First-principles data

Co2CdF6 (space group Immm) by r²SCAN+rVV10 => shear modulus 39 GPa, Young's modulus 108 GPa
RbAs2F7 (space group C2/c) by DFT (r2SCAN) => density 3.66 g/cm³, energy above competing phases 32 meV/atom, cohesive energy 3.69 eV/atom
Tl2RbBr3 (space group P-3m1) by r²SCAN+rVV10 => net magnetic moment 0.00 μB/atom
K2NiCl6 (space group Fm-3m) by r²SCAN+rVV10 => density 2.75 g/cm³, cohesive energy 3.10 eV/atom
In7K3Cl10 (space group P1) by DFT (PBEsol) => net magnetic moment 0.00 μB/atom
chalcopyrite silver aluminum sulfide (space group I-42d) by r²SCANh => volume 21.2 Å³/atom; vs lab value: volume 20.80 Å³/atom (diffraction)
RuMnO4 (space group I4_1md) by r²SCAN+U => density 6.11 g/cm³
HfBaN2 (space group P4/nmm) by DFT (r2SCAN) => density 7.97 g/cm³, energy above competing phases -129 meV/atom, cohesive energy 6.07 eV/atom